Calculated properties

1. ilmenite-type LiTaO3 (R-3): MACE-MPA-0 (machine-learned potential) volume 11.6 Å³/atom; vs experimental value: LiTaO3 (R3c): volume 10.56 Å³/atom (diffraction)
2. ordered In0.5Ga0.5AlO3 (R3): MACE-MPA-0 (machine-learned potential) bulk modulus 195 GPa
3. TiSi2O6 (C222), +3% biaxial strain in the (001) plane, other dimensions held: DFT-PBE computed band gap 3.80 eV
4. ordered Ta0.75Nb0.25C (Pmmm): PET-OMAD-S (machine-learned potential) shear modulus (Hill average) 149.3 GPa, Young's modulus (Hill average) 384.1 GPa, Poisson's ratio (Hill average) 0.286, longitudinal speed of sound in a polycrystal 6.202 km/s, transverse speed of sound in a polycrystal 3.397 km/s, elastic Debye temperature 507.5 K
5. Hf2ZrO6 (Immm): DFT-r2SCAN (remark: without LO-TO splitting) highest zone-center phonon frequency 675 cm-1
6. Li2La2Si3O10 (I4/mmm): PBE0 computed smallest direct gap 6.019 eV
7. TiTaC2 (P4/mmm): revPBE lowest optical phonon at the zone centre (negative if imaginary) 233.9 cm⁻¹
8. ordered Ba0.5Sr0.5ZrO3 (P4/mmm), +0.75% biaxial strain in the (001) plane: PET-OMAD-S+D3(BJ) (machine-learned potential) energy relative to the unstrained cell 1.810 meV/atom, mean in-plane stress, positive in tension 2.701 GPa
9. In4Al4As7Sb (Pm), +0.5% biaxial strain in the (001) plane: MACE-MPA-0 (machine-learned potential) volume 27.1 Å³/atom
10. CoAu2InSn (P3m1): SevenNet-l3i5 (machine-learned potential) (remark: without LO-TO splitting) highest zone-center phonon frequency 141 cm-1
11. LaYS3 (P3m1), +1% uniaxial strain along [11-20], other dimensions held: DFT (LDA) computed smallest direct gap 1.983 eV; vs experimental value: unstrained LaYS3 (P21/m): band gap 2.0 eV (at an unstated temperature)
12. Cd2HgZn3Se6 (P3m1): DFT-PBEsol formation energy -0.52 eV/atom